Simulation summary

r2SCAN run on MoHfN2 in P-3m1, #164 (remark: doubtful: the k-mesh, or the interpolation on it, may be too coarse) finished: DOS within ~0.2 eV of EF = 0.272 states/eV per atom, ⟨vF⟩ = 3.658 10⁵ m/s
PET-MAD-S 1.6 (machine-learned potential) run on thallium tetrafluoroaluminate in I4/mcm, #140 finished: V/N = 14 Å3/atom [experiment: volume = 14.11 Å³/atom (diffraction)]
PET-OMAD-S (machine-learned potential) run on ordered GaP0.25As0.25Sb0.5 in Cm, #8 finished: V/N = 25 Å3/atom
PBE run on barium cadmium niobate in P-3m1, #164 finished: electron effective mass m* = 1.08 m_e
PBE run on cubic K2SnBr6 in Fm-3m (remark: doubtful) finished: directionally averaged hole effective mass (harmonic mean) = 1.236 m_e
PBEsol run on WMo2N3 in P-3m1, -1% uniaxial strain along [1-100] finished: cell parameter a = 2.811 Å, c-axis lattice parameter = 17.09 Å, density = 11.79 g/cm^3, mean NN distance = 2.157 Å, shortest center-to-vertex distance in the N coordination polyhedron = 2.150 Å, longest N–neighbour distance in the first coordination sphere = 2.176 Å
PBEsol run on Be5CdSb4 in P-42m, #111 finished: density = 5.200 g/cm^3, mean NN distance = 2.496 Å, cell parameter a = 6.092 Å, c-axis lattice parameter = 5.546 Å, avg. 1NN shell distance (Be site) = 2.640 Å
SevenNet-0 (machine-learned potential) run on Y3NaS3TeSe in P-6, #174 finished: B0 = 30 GPa